Simulation summary

Compound & Space group & System & Method & Remark & Result & experimental value \\
\hline
BeZn2Te3 & P3m1 & at 1 GPa & PBEsol+U+D3(BJ)-ATM & - & wavenumber of the lowest-lying optical phonon at the Brillouin zone centre (negative if imaginary) 36.45 1/cm; average electronic part of the relative permittivity 8.280; static refractive index n(0) averaged over directions 2.878; birefringence Δn (n_e − n_o) 0.025 & - \\
Be2SrAs2 & P-3m1, #164 & - & DFT-PBEsol & - & wavenumber of the lowest-lying optical phonon at the Brillouin zone centre (negative if imaginary) 72.57 1/cm & - \\
ordered Cd2Sn0.5Si0.5O4 & I-4, #82 & in the unit cell of Zn4SnSiO8 & PBEsol+D3(BJ) & - & theoretical minimum vertical band gap 0.700 eV & - \\
Na3HgF6 & R3, #146 & - & r2SCAN+SOC & - & ΔH_f -2.3 eV atom⁻¹ & - \\
ScSi2 & P6/mmm, #191 & - & DFT (LDA) & - & mean atomic volume 16 Å3/atom & volume 14.97 Å³/atom (diffraction) \\
CaSnO3 & R-3 & +2% biaxial strain in the (0001) plane & DFT-PBEsol & without LO-TO splitting & maximum zone-center phonon frequency (no LO-TO splitting) 581 1/cm & - \\
SrMgS2O8 & R-3 & on the lattice of BaMgS2O8 & DFT (r2SCAN) & - & avg. NN distance r_NN 1.650 angstrom; average distance from the Sr site to its 12 nearest neighbors 2.940 angstrom & - \\
CPb3 & P3m1 & - & PET-MAD-S 1.6 (machine-learned potential) & - & ΔH_f 0.8 eV atom⁻¹ & - \\
SrAg2GeSi & I4mm, #107 & - & hybrid DFT (HSE06) & - & theoretical E_g 0.0 eV & - \\
chalcopyrite AgGaTe2 & - & - & optB88-vdW & - & ΔH_f -0.2 eV atom⁻¹ & formation enthalpy -140.2 kJ/mol, or -0.3633 eV/atom \\
CdLa3O & Pm-3m, #221 & [110] axis strained uniaxially by +2% & optB88-vdW & without LO-TO splitting & maximum zone-center phonon frequency (no LO-TO splitting) 356 1/cm & - \\
Au2HgPbTe4 & I-42m, #121 & - & hybrid DFT (HSE06) & - & ΔH_f -0.1 eV atom⁻¹ & - \\
Na2NiZnO4 & P2/m, #10 & [100] axis strained uniaxially by +2.4% & hybrid DFT (HSE06) & doubtful & theoretical minimum vertical band gap 1.325 eV & - \\
HfSiC2 & Pmc2_1, #26 & - & DFT (r2SCAN) & - & mean atomic volume 13 Å3/atom & - \\
ZrIr2Pt & Cmmm, #65 & - & DFT (r2SCAN) & - & N(E) within ~0.4 eV of E_F 0.485 states/eV per atom & - \\
Ir2NiCoAl4 & Cmmm, #65 & - & DFT (r2SCAN) & - & mass density 10.13 g/cm3; avg. NN distance r_NN 2.505 angstrom; cell parameter a 5.897 angstrom; cell parameter along the b axis 11.54 angstrom; c-axis lattice parameter 2.939 angstrom; average distance from the Co site to its 8 nearest neighbors 2.478 angstrom & - \\